compound & symmetry & case & lab value & method & remark & volume per atom [Å3/atom] \\
\hline
rhombohedral Sb & R-3m & at 1.5 GPa & Sb (R-3m) at ambient pressure: volume 30.20 Å³/atom (diffraction) & DFT-PBEsol & - & 29 \\
BaHf2O5 & C2/m & - & - & DFT-PBEsol & - & 15 \\
WMoO₆ & No. 6 & - & - & rVV10 & - & 13 \\
CsKH₆HfO₆ & No. 146 & - & - & DFT-PBEsol & doubtful: it relaxed to a cell whose proportions differ from the given one's by over 8% & 11 \\